DFT results

| Compound | Symmetry | System | Theory | Cell volume per atom [A^3/atom] | measured |
|---|---|---|---|---|---|
| 8H-SiC | P63mc | +0.5% uniaxial strain along [1-100] | PET-OMAD-S (machine-learned potential) | 10.4 | unstrained SiC (8-layer polytype, P63mc): volume 10.34 Å³/atom (diffraction) |